With DFT (LDA), we obtain for BeZn3Te4 [P-43m] (+1.5% biaxial strain in the (111) plane) a computed band gap of 1.33 eV.

With DFT (r2SCAN), we obtain for tetragonal LaRu2GeSi [I4mm] (on the lattice of LaCo2GeSi) a phonon-limited resistivity at 300 K of 19.1 μΩ cm.

With DFT (PBEsol), we obtain for rhombohedral Ti2GeO [R-3m] a lowest optical phonon at the zone centre (negative if imaginary) of 104.0 cm⁻¹.

Calculations on InCrO2 [R-3m] (+1.5% biaxial strain in the (11-20) plane) with optB88-vdW (remark: doubtful) yield a spin polarisation near the Fermi level of 66.48 %.

Calculations on rhombohedral ordered Li2S0.5Se0.5 [R-3m] with DFT (r2SCAN) yield a formation energy of -1.49 eV/atom.

Calculations on B11 TiAu [P4/nmm] with AM05 (remark: doubtful: it includes the strain energy of another functional's geometry) yield a formation energy of -0.46 eV/atom.

With r2SCAN+rVV10+SOC, we obtain for tetragonal Rb2ZrClI4Br [I4mm] a computed band gap of 1.92 eV.

Calculations on triclinic ordered AgCd0.5Zn1.5Al0.5Ga0.5S4 [P1] with r2SCAN+SOC yield a hole mass (harmonic mean over directions) of 0.661 m_e.

With DFT (r2SCAN), we obtain for Ta2WSiC4 [P3m1] (+0.8% biaxial strain in the (0001) plane) a lowest optical phonon at the zone centre (negative if imaginary) of 59.73 cm⁻¹.

With DFT (PBEsol), we obtain for orthorhombic ScSbO4 [Cmmm] (-2% biaxial strain in the (010) plane) a computed smallest direct gap of 1.956 eV.

With hybrid DFT (HSE06), we obtain for SnSi3 [Pmma] a computed band gap of 0.00 eV.

With DFT (PBEsol), we obtain for orthorhombic Sn3GeSi2 [Imm2] (remark: without LO-TO splitting) a highest zone-center phonon frequency of 342 cm-1.

With hybrid DFT (HSE06), we obtain for SrSnF6 [Fm-3m] a formation energy of -3.22 eV/atom.

Calculations on trigonal CdZn2S2Se [P3m1] with DFT (r2SCAN) yield a computed band gap of 1.70 eV.

With hybrid DFT (HSE06), we obtain for hexagonal W3Se2Te4 [P-6m2] (-2.4% uniaxial strain along [0001]) a computed smallest direct gap of 0.597 eV.

With DFT (PBEsol), we obtain for cubic CoNi3S4 [P-43m] (remark: without LO-TO splitting) a highest zone-center phonon frequency of 365 cm-1.

Calculations on Fr2Li3I2Br3 [C2/m] with DFT (r2SCAN) yield a volume of 35.7 Å³/atom.

Calculations on rhombohedral ordered Ga0.875Al0.125As0.875Sb0.125 [R3m] with DFT (PBEsol) yield a lowest optical phonon at the zone centre (negative if imaginary) of 28.34 cm⁻¹, a mean lattice thermal conductivity at 300 K of 19.76 W/(m K), a lattice thermal conductivity across the c axis at 300 K of 22.85 W/(m K), a lattice thermal conductivity along the c axis at 300 K of 13.56 W/(m K) and a mean lattice thermal conductivity at 300 K with a single isotope of each element of 20.07 W/(m K).

With SOGGA, we obtain for rhombohedral ordered Mg0.25Hg0.75Se0.25Te0.75 [R3m] (-1.6% biaxial strain in the (0001) plane) (remark: without LO-TO splitting) a highest zone-center phonon frequency of 265 cm-1.

With MACE-MPA-0 (machine-learned potential), we obtain for rhombohedral Lu2AsBi [R-3m] a volume of 26.3 Å³/atom.

Calculations on trigonal Cu2Al3 [P-3m1] with DFT (LDA) yield a density of states within about 0.2 eV of the Fermi level of 0.257 states/eV per atom.

Calculations on rhombohedral Nb3MoS8 [R3m] with PBEsol+SOC yield a density of states within about 0.4 eV of the Fermi level of 0.626 states/eV per atom.

Calculations on zinc-blende CuO with DFT (PBEsol) yield an elastic constant C44 of 32.46 GPa and a Poisson's ratio (Hill average) of 0.449. In experiments on CuO (C2/c), the Poisson's ratio is 0.31 (polycrystal, measured elastic data extrapolated to full density).

Calculations on hexagonal Y2Au2Te [P-6m2] with r2SCAN+SOC yield a density of states within about 0.2 eV of the Fermi level of 0.833 states/eV per atom.